Formula; Space group; System; Theory; Calculated minimum direct band gap [eV]; expt.
orthorhombic Ba2S5Sc2; Ima2; with the lattice vectors of Ba2Lu2S5; HSE06 hybrid DFT; 2.570; -
SeO3; P-421c; at 2 GPa; DD-RSH-CAM; 6.401; -
ZrTiO4; Pmmm; +2.4% uniaxial strain along [010]; PBE0; 4.173; unstrained ZrTiO4 (alloy, Pbcn): band gap 3.65 eV (diffuse reflectance at room temperature)
rhombohedral CCdN2; R-3m; (0001)-plane biaxial strain: -1.6%; vdW-DF-cx; 2.524; -
C26H16Te2; P21/c; -; r2SCAN0; 3.475; -
hexagonal AgAlO2; P63/mmc; +2.4% biaxial (11-20) strain at constant perpendicular cell length; TPSS; 2.136; -
monoclinic Ge3O8Pb5; Cm; -; GW (G0W0@r2SCAN); 2.587; -
Rn; P63/mmc; -; r2SCAN+D3(BJ); 5.522; -